crystal; symmetry; case; method; remark; result; observed
cristobalite-type BAsO4; -; Mo_As; HSE06; -; "E(1+/0) - E_VBM 3.71 eV; donor ionization energy (1+/0) 3.15 eV; acceptor ionization energy (0/1−) 5.02 eV; E_CBM - E(0/1−) 1.84 eV; E(1−/2−) - E_VBM 5.47 eV; E_CBM - E(1−/2−) 1.39 eV"; -
VPt(100) surface; P4/mmm; a half layer of Pt termination above V; r2SCAN; -; average surface stress (f_xx + f_yy)/2 (positive in tension) 0.9 N/m; -
Pt2B(100) surface; Pnnm; a half layer of B termination above 2 Pt; r2SCAN; -; average surface stress (f_xx + f_yy)/2 (positive in tension) 2.4 N/m; -
Ti2Ru3As2(10-11) surface; R3m; As termination above Ru, Ti, Ru, As and Ru, from the bulk band edges; r2SCAN; -; EA 3.72 eV; -
paraelectric hexagonal YMnO3; -; -; r2SCAN+U; -; volume per atom 12.5 Å³ per atom; YMnO3 (P63cm): volume = 12.52 Å³/atom (200 K, diffraction)
K3Ge(OH)S3·H2O; P-1; O_S, site 2i at 0.16 0.89 0.74, in equilibrium with the phases into which the crystal would decompose; r2SCAN with HSE06 band edges; further charges may be stable; defect formation energy at mid-gap 0.36 eV; -
HfO2; Pca21; N migration by the interstitial mechanism, polar orthorhombic, charge -3; HSE06; r2SCAN's barrier changed by -0.35 eV from the smaller supercell to the larger, so it may not be converged in the cell's size; energy barrier for migration along [0 0 1] 1.34 eV; -
fluorite-type CaF2; -; migration of the N interstitial, 1- charge state, unpaired electrons: 2; r2SCAN; -; E_mig for 3D diffusion 0.60 eV; -
In3(PO4)2; I-43d; H_i, in the growth that favours it most; r2SCAN with HSE06 band edges; -; "E_f(q = +1, E_F = E_VBM) -1.21 eV; E_f(q = -1, E_F = E_VBM) 5.55 eV"; -
SrCa2P2(0001) surface; P-3m1; Ca termination above P, from the bulk band edges; HSE06; -; EA 0.80 eV; -
La4Zr3O12; P1; Hf on La's site, site 1a at 0.56 0.09 0.26; r2SCAN with HSE06 band edges; -; "number of unpaired electrons per defect of charge +1 0.00; number of unpaired electrons per defect of charge 0 1; number of unpaired electrons per defect of charge -1 0.00"; -
BaCaZn; P4/nmm; -; r2SCAN+rVV10; -; calculated band gap 0.00 eV; -
MnPt; P4/mmm; (100) surface, ending in half a plane of Mn over Pt; r2SCAN; -; specific surface energy 2.23 J/m²; -
GdTi0.875Ga0.125O3; Pnma; random alloy; r2SCAN+U; -; "average first-neighbour Ti–O interatomic distance 2.05 Å; average first-neighbour Ga–O interatomic distance 2.01 Å"; -
Cu2CdGeTe4; I-42m; Cu vacancy, in the growth that favours it most; r2SCAN+rVV10 with HSE06 band edges; -; "E_f(q = 0, E_F = E_VBM) 0.29 eV; E_f(q = -1, E_F = E_VBM) 0.33 eV"; -
Heusler ScNi2Al(100) surface; -; a half layer of Ni termination above ScAl; r2SCAN; -; specific surface energy 2.16 J/m²; -
ScWN3; P2_1/m; O_N, site 2e at 0.21 0.25 0.61; r2SCAN with HSE06 band edges; -; "zero-phonon transition energy for hole capture by the q = 0 defect 2.17 eV; reorganization energy for hole capture by the q = 0 defect 0.35 eV; mean phonon energy ħω for hole capture at q = 0 82 meV; lower-bound Huang-Rhys factor for capture of a hole by the defect with charge 0 4.3; crossing-point barrier for nonradiative multiphonon hole capture by the center in charge state 0 2.38 eV; emission maximum assuming radiative hole capture by a center of charge 0 1.82 eV"; -
wurtzite AlAs; -; Al_As, in the growth that favours it most; r2SCAN with HSE06 band edges; -; "E_f(q = +3, E_F = E_VBM) 2.53 eV; E_f(q = +2, E_F = E_VBM) 2.37 eV; E_f(q = +1, E_F = E_VBM) 2.37 eV; E_f(q = 0, E_F = E_VBM) 2.94 eV; E_f(q = -1, E_F = E_VBM) 4.00 eV; E_f(q = -2, E_F = E_VBM) 5.62 eV"; -
CoIn2(001) surface; P-1; In termination above CoIn2; r2SCAN; -; vacuum work function 3.98 eV; -
BaLaCuO3(130) surface; Cmcm; O termination above CuO2, from the bulk band edges; r2SCAN; -; EA 1.16 eV; -
Sb3O4Cl(110) surface; P2/c; Sb termination above O; r2SCAN; -; specific surface energy 0.24 J/m²; -
BiScTeO6(10-12) surface; P-31c; O termination above O and O, from the bulk band edges; r2SCAN; -; EA 4.11 eV; -
NbCoAs(100) surface; Pnma; Nb termination above Co; r2SCAN; -; on-site magnetic moment μ of the outermost Co atoms 0.96 μ_B; -
AgZnPO4; P21/c; Ho on Ag's site, in the growth that favours it most; r2SCAN with HSE06 band edges; further charges may be stable; E_f(q = +2, E_F = E_VBM) 0.01 eV; -